crystal & symmetry & system & experimental value & method & remark & result \\
\hline
SrV2O5 & P21/m & Y substituting for Sr, 1 in 4 & - & HSE06 & - & calculated largest E$_g$ near the Fermi energy 2.218 eV; calculated HOMO-LUMO gap 0.000 eV \\
chalcopyrite AgGaS2 & I-42d & Ca substituting for Ag, 1 in 8 & undoped AgGaS2 (chalcopyrite, I-42d): band gap = 2.7 eV (298 K) & HSE06 & - & calculated largest E$_g$ near the Fermi energy 2.128 eV; calculated HOMO-LUMO gap 0.000 eV \\
NaAgTl$_2$F$_6$ & R3 & Br substituting for F ($\mathrm{Br_{F}}$) (2-fold site), sublattice concentration 1/18 & - & DD-PBE0 & - & calculated largest E$_g$ near the Fermi energy 5.149 eV; calculated HOMO-LUMO gap 5.149 eV \\
AlSeO$_4$F & P$\bar{1}$ & neutral O self-interstitial ($\mathrm{O_{i}}$), 28-atom supercell & - & HSE06 & - & calculated largest E$_g$ near the Fermi energy 4.945 eV; calculated HOMO-LUMO gap 4.945 eV \\
Pb$_2$ZrTiO$_6$ & Cm & Y substituting for Zr ($\mathrm{Y_{Zr}}$), sublattice concentration 1/4 & - & GAM & - & calculated largest E$_g$ near the Fermi energy 2.917 eV; calculated HOMO-LUMO gap 0.000 eV \\
tetragonal scheelite BiVO$_4$ & I4$_1$/a & S substituting for O ($\mathrm{S_{O}}$), x_S = 6.25% & - & B3PW91 & - & calculated largest E$_g$ near the Fermi energy 3.165 eV; calculated HOMO-LUMO gap 3.165 eV \\
CsBiSTe & R3m & neutral Te vacancy, 28-atom cell & - & HSE06 & - & calculated largest E$_g$ near the Fermi energy 1.702 eV; calculated HOMO-LUMO gap 1.702 eV \\
LiCaUF₈ (lithium calcium uranium fluoride) & I-4 & O replacing F (3-fold site), x_O = 6.25% & - & SOGGA11-X & doubtful & calculated largest E$_g$ near the Fermi energy 6.321 eV \\
AlPSe$_3$ & C2/m & - & - & PBEsol+D3 & - & calculated largest E$_g$ near the Fermi energy 0.568 eV; calculated HOMO-LUMO gap 0.568 eV \\
rutile NiF$_2$ & P4$_2$/mnm & Cu substituting for Ni ($\mathrm{Cu_{Ni}}$), sublattice concentration 1/8 & undoped NiF2 (P42/mnm): band gap = 9.0 eV & RS-DDH & doubtful & calculated largest E$_g$ near the Fermi energy 4.367 eV \\
wurtzite AlN & P63mc & - & band gap = 6.3 eV (direct) & HSE06 & - & calculated largest E$_g$ near the Fermi energy 5.619 eV; calculated HOMO-LUMO gap 5.619 eV \\
Cd$_2$HgZnTe$_4$ & Pmm2 & neutral Cd on the Zn site ($\mathrm{Cd_{Zn}}$), 32-atom supercell & - & DSH & - & calculated largest E$_g$ near the Fermi energy 1.399 eV; calculated HOMO-LUMO gap 1.399 eV \\
orthorhombic PVO$_4$ & Cmcm & neutral vanadium vacancy defect ($\mathrm{Va_{V}}$), 36-atom supercell & - & HSE06 & not the ground state; doubtful & calculated largest E$_g$ near the Fermi energy 2.092 eV \\
ScVO$_3$ & Pnma & - & - & HSE06 & doubtful & calculated largest E$_g$ near the Fermi energy 2.439 eV \\
ZrRuI$_6$ & P31m & Y substituting for Zr ($\mathrm{Y_{Zr}}$), sublattice concentration 1/6 & - & r2SCAN+rVV10 & - & calculated largest E$_g$ near the Fermi energy 1.337 eV; calculated HOMO-LUMO gap 0.000 eV \\
Cd$_4$Zn$_2$S$_3$Te$_3$ & P3m1 & neutral Cd self-interstitial ($\mathrm{Cd_{i}}$), 36-atom supercell & - & HSE06 & - & calculated largest E$_g$ near the Fermi energy 0.779 eV; calculated HOMO-LUMO gap 0.779 eV \\
Fr2LaAgBr6 & Fm-3m & Cl substituting for Br, 1 in 18 & - & DD-r2SCANH & - & calculated largest E$_g$ near the Fermi energy 5.983 eV; calculated HOMO-LUMO gap 5.983 eV \\
CaWO4 & I41/a & - & - & DD-RSH-CAM & - & calculated largest E$_g$ near the Fermi energy 7.031 eV; calculated HOMO-LUMO gap 7.031 eV \\
AgNCO & P2$_1$/m & Re substituting for Ag ($\mathrm{Re_{Ag}}$), sublattice concentration 1/8 & - & HSE06 & - & calculated largest E$_g$ near the Fermi energy 2.086 eV; calculated HOMO-LUMO gap 2.086 eV; total spin magnetic moment of the cell 4 Bohr magnetons \\
TiS$_3$ & P2$_1$/m & - & optical gap = 1.07 eV (at an unstated temperature, from the photocurrent's spectrum, on interconnected ribbons) & optB88-vdW & - & calculated largest E$_g$ near the Fermi energy 0.254 eV; calculated HOMO-LUMO gap 0.254 eV \\
beta-As$_2$Te$_3$ & R$\bar{3}$m & - & As2Te3 (C2/m): band gap = 1.0 eV (298 K) & HSE06+D3(BJ) & - & calculated largest E$_g$ near the Fermi energy 0.522 eV; calculated HOMO-LUMO gap 0.522 eV \\
SrCaSn$_2$Te$_4$ & P2/m & - & - & LDA & - & calculated largest E$_g$ near the Fermi energy 1.138 eV; calculated HOMO-LUMO gap 1.138 eV \\
Mg$_2$Cd$_3$Se$_3$Te$_2$ & Cm & - & - & PBEsol & - & calculated largest E$_g$ near the Fermi energy 0.341 eV; calculated HOMO-LUMO gap 0.341 eV \\
HfPt$_2$O$_6$ & P$\bar{3}$1m & neutral O vacancy defect ($\mathrm{v_{O}}$), 27-atom supercell & - & r2SCANh & - & calculated largest E$_g$ near the Fermi energy 1.969 eV; calculated HOMO-LUMO gap 1.969 eV \\
ordered HgSe$_{0.5}$Te$_{0.5}$ & I$\bar{4}$2d & S substituting for Te ($\mathrm{S_{Te}}$), sublattice concentration 1/8 & - & PBE0 & - & calculated largest E$_g$ near the Fermi energy 0.989 eV; calculated HOMO-LUMO gap 0.989 eV \\
Na2TlSbI6 & R3 & neutral Na vacancy (site 1 of 2), 30-atom cell & - & HISS & - & calculated largest E$_g$ near the Fermi energy 2.035 eV; calculated HOMO-LUMO gap 0.000 eV \\
Ga$_2$AlP$_3$ & Cc & - & - & PBEsol & - & calculated largest E$_g$ near the Fermi energy 1.478 eV; calculated HOMO-LUMO gap 1.478 eV \\
Ruddlesden-Popper Sr2TiO4 & I4/mmm & Co substituting for Ti, 1 in 5 & undoped Sr2TiO4 (Ruddlesden-Popper n=1 layered perovskite, tetragonal, I4/mmm): band gap = 3.33 eV (powder, UV-Vis diffuse reflectance) & r2SCANh & doubtful: the run may have ended in a false, metastable or unconverged electronic or spin state & calculated largest E$_g$ near the Fermi energy 2.053 eV; calculated HOMO-LUMO gap 0.000 eV; maximum spin magnetic moment on a single atom 0.723 Bohr magnetons \\
KTl2TaSe4 & I-42m & neutral Tl-on-Ta antisite, 32-atom cell & - & HSE06 & - & calculated largest E$_g$ near the Fermi energy 2.032 eV \\
TaIrSi & F-43m & Os substituting for Ir, 1 in 16 & - & HSE06 & - & calculated largest E$_g$ near the Fermi energy 1.244 eV; calculated HOMO-LUMO gap 0.000 eV \\
pyrite-type SiN$_2$ & - & - & - & HSE06 & - & calculated largest E$_g$ near the Fermi energy 6.734 eV; calculated HOMO-LUMO gap 6.734 eV \\
CsPbInCl$_6$ & P312 & Sn substituting for In ($\mathrm{Sn_{In}}$), x_Sn = 25% & - & TM & - & calculated largest E$_g$ near the Fermi energy 1.700 eV; calculated HOMO-LUMO gap 0.360 eV \\